DFT results

According to MACE-MPA-0 (machine-learned potential), LaYSc2O6 (P-6m2) (2 + 2 superlattice) has a bulk modulus of 141 GPa. According to PW91, FeNiB$_{2}$ (Amm2) has a magnetic moment of 0.25 μB/atom. At the DFT-PBE level, YSc$_{2}$N$_{3}$ (P$\bar{3}$m1) shows a formation energy of -1.82 eV/atom. According to SevenNet-l3i5 (machine-learned potential), LaScTaNbO8 (I-4) (1 + 1 superlattice) has a volume of 12.9 Å³/atom. According to HSE06@PBE, a sheet of WTe2 (two layers, turned 180°, Te over a hollow) (remark: doubtful: the step to a band edge, which was taken from another method's bands, may not hold here) has a computed smallest direct gap of 1.572 eV. According to DFT-PBEsol, LuScPBi (P2/m) (1 + 1 superlattice) has a mean distance from Lu to its 6 nearest neighbours of 2.855 Å and a mean distance from Sc to its 6 nearest neighbours of 2.856 Å. According to HSE06@PBE, a sheet of SnSb2Te4 (two layers, parallel, Te over a deeper Te) has a computed band gap of 0.54 eV. At the DFT-PBE level, PtNiZn$_{2}$ (Pmmm) shows a density of 11.90 g/cm³, a mean distance to the nearest neighbour of 2.595 Å, a lattice constant a of 2.816 Å, a lattice constant b of 3.424 Å, a lattice constant c of 5.563 Å and a mean distance from Pt to its 12 nearest neighbours of 2.708 Å. According to DFT-PBE, TaNb$_{3}$Bi$_{2}$P$_{2}$ (Pmm2) (remark: doubtful: it includes the strain energy of another functional's geometry) has a formation energy of -0.15 eV/atom. At the SevenNet-l3i5 (machine-learned potential) level, Mg$_{2}$LiAu (P$\bar{3}$m1) ((3,3) superlattice) shows a formation energy of -0.38 eV/atom. Experimentally, Ni (Fm-3m) has a volume of 10.94 Å³/atom (293 K, diffraction). According to DFT-PBE, fcc Ni has a volume of 10.9 Å³/atom. At the BLYP level, Ti$_{2}$Pt$_{2}$GeSi (P$\bar{4}$m2) (remark: doubtful: it includes the strain energy of another functional's geometry) shows a formation energy of -0.89 eV/atom. At the DFT-PBE level, Ga3AlSb2As2 (Pmm2) (2 + 2 superlattice) shows a computed band gap of 0.19 eV. According to PBE+SOC, an ultrathin sheet of GeSe (bilayer, 0° twist, Ge atop Se) (remark: doubtful) has an electron affinity of 4.06 eV. At the HSEsol level, an ultrathin sheet of PbI$_{2}$ shows a computed band gap of 3.22 eV. At the DFT-PBE level, MnFeCo$_{2}$Pd$_{2}$Ni$_{2}$ (Pmmm) ((1,1) superlattice) shows a computed band gap of 0.00 eV. At the DFT-PBEsol level, K$_{4}$Cl$_{2}$IBr (P2/m) ((1,1) superlattice) shows an electron effective mass of 0.38 m_e. At the DFT-PBE level, InGaNAs (Pmm2) shows a volume of 19.5 Å³/atom. At the DFT-PBE level, Ta$_{2}$SiGe (Pmm2) shows a volume of 16.6 Å³/atom. Experiment gives Ti (fcc, Fm-3m) a = 4.116 Å (film, nanostructure, nanocrystalline, ECR plasma sputtered on NaCl, X-ray and electron diffraction). Experiment gives Ti (α, hcp, P63/mmc) a density of 4.507 g/cm³. At the DFT-PBEsol level, fcc Ti shows a density of 4.790 g/cm³, a mean distance to the nearest neighbour of 2.863 Å, a lattice constant a of 4.049 Å and a mean distance from Ti to its 12 nearest neighbours of 2.863 Å. According to DFT-HSE06, an ultrathin sheet of WSSe (bilayer, 180° twist, Se above a hollow site) (remark: doubtful) has an electron affinity of 4.42 eV. According to MACE-MPA-0 (machine-learned potential), TaNbAsP (Pmm2) ((1,1) superlattice) has a shear modulus (Hill average) of 111.4 GPa and a Young's modulus (Hill average) of 282.5 GPa. As measured, LiMgBi (antifluorite type, F-43m) has a band gap of 0.4 eV. According to DFT (LDA), LiMgBi (P4/nmm) has a computed band gap of 0.00 eV. According to PBE+D3(BJ), an ultrathin sheet of ZrSSe (bilayer, 0° twist, S atop Se) (remark: doubtful) has an ionization potential of 5.80 eV. According to r2SCAN+rVV10, an ultrathin sheet of GeBi$_{2}$SeTe$_{3}$ (bilayer, 0° twist, Se atop Te) (remark: doubtful: it includes the strain energy of another functional's geometry) has a binding energy of the two layers of 0.147 J/m². According to PET-OMat-S (machine-learned potential), AgAuNi$_{2}$Pd$_{2}$Sn$_{2}$ (P3m1) ((1,1) superlattice) has a volume of 18.8 Å³/atom. At the SevenNet-0 (machine-learned potential) level, TiRu$_{2}$Al (P4/mmm) shows a formation energy of -0.82 eV/atom. According to PET-OMat-S+D3(BJ) (machine-learned potential), Be2IBr3 (Cm) has a formation energy of -1.13 eV/atom. According to DFT-PBEsol, Mg2SnSiO6 (R3) (remark: doubtful) has a hole mass (harmonic mean over directions) of 2.277 m_e. According to DFT-PBEsol, GdC (Fm$\bar{3}$m) has a volume of 16.4 Å³/atom. At the SevenNet-0 (machine-learned potential) level, K$_{2}$TlInO$_{2}$Se$_{2}$ (Pmm2) ((2,2) superlattice) shows a formation energy of -0.94 eV/atom. At the DFT-r2SCAN level, HfZrSO (P$\bar{6}$m2) ((2,2) superlattice) shows a density of states within about 0.4 eV of the Fermi level of 0.110 states/eV per atom.